Calculated properties

Compound & Symmetry & Case & Method & Average volume per atom [Å³/atom] & measured \\
\hline
tetragonal Bi2OS2 & P4/nmm, #129 & - & rVV10 & 22.8 & - \\
HfNbZn2 & Fm-3m & - & LDA & 15.9 & - \\
orthorhombic Ge3S2Se & Immm, #71 & - & r2SCAN & 20.5 & - \\
monoclinic NaAlSe2 & C2/c, #15 & +0.8% biaxial strain in the (001) plane & HISS & 25.5 & - \\
orthorhombic LaYMn2Ru2P4 & C222, #21 & - & HSE06 & 15.5 & - \\
In3Al2Sb5 & Imm2 & - & PET-MAD-S 1.6+D3(BJ) (machine-learned potential) & 32.1 & - \\
TiTaV2Ge2 & P4mm & - & SevenNet-0 (machine-learned potential) & 15.3 & - \\
CoNi2Ga3 & P4/mmm & - & SevenNet-0 (machine-learned potential) & 12.2 & - \\
Hf2SbS & R3m & - & MACE-MPA-0 (machine-learned potential) & 20.2 & - \\
In4Co4BiSb3 & P-43m & -1% uniaxial strain along [110] & r2SCAN+SOC & 19.7 & - \\
half-Heusler TiPtGe & F-43m & -1.5% biaxial strain in the (110) plane & SCAN+rVV10 & 16.8 & - \\
PtPd2Au & P4/mmm & - & PET-MAD-S 1.6 (machine-learned potential) & 15.7 & - \\
orthorhombic TaZr2MoP4 & Pmm2, #25 & - & r2SCAN & 16.9 & - \\
diamond cubic Sn & - & - & PET-MAD-S 1.6 (machine-learned potential) & 35.6 & volume 34.19 Å³/atom (diffraction) \\
tetragonal SrHg2In2 & I4/mmm, #139 & - & r2SCAN & 27.2 & - \\
Zr2WN3 & Immm & - & r2SCAN-L & 11.4 & - \\
monoclinic Ba2V2O7 & C2/m, #12 & - & PET-MAD-S 1.6 (machine-learned potential) & 18.3 & - \\
orthorhombic Ti3MoIr2 & Cmmm, #65 & +0.5% biaxial strain in the (001) plane & HSE06 & 14.9 & - \\
tetragonal PbSe2 & I4/mcm, #140 & - & r2SCAN & 27.3 & - \\
monoclinic Zr2VCN & C2, #5 & - & HSE12s & 13.0 & - \\
monoclinic Na2YBiTe2Se2 & P2/m, #10 & - & HSE06 & 29.6 & - \\
Ag2CdSiSe3Te & Cm & +3% biaxial strain in the (100) plane & PET-OMAD-S (machine-learned potential) & 27.1 & - \\
trigonal Mg2CdZnTe4 & P3m1, #156 & - & PBEsol & 32.2 & - \\
Zn7Se6Te & R3m & - & r2SCAN & 23.5 & - \\
tetragonal CsMgSb & P4/nmm, #129 & - & PBEsol & 35.4 & - \\
Tl3TaS4 & I-43m & - & r2SCAN & 29.0 & volume 28.20 Å³/atom (diffraction) \\
monoclinic Sn2Ge2SSe3 & Pm, #6 & +3% biaxial strain in the (001) plane & rev-vdW-DF2 & 27.0 & - \\
BeCdSn2SbAs3 & Cm & -3.6% biaxial strain in the (001) plane & HISS & 25.0 & - \\
cubic ZrO & - & - & r2SCAN & 12.0 & volume 12.33 Å³/atom (diffraction) \\
cubic Hf2PdAg & Fm-3m, #225 & - & HSEsol & 18.5 & - \\
tetragonal Ag2ZnPbTe4 & I-42m, #121 & - & PBEsol & 31.9 & - \\
Cs2ThCl4IBr & Cm & - & r2SCAN+D3(BJ)+SOC & 36.9 & - \\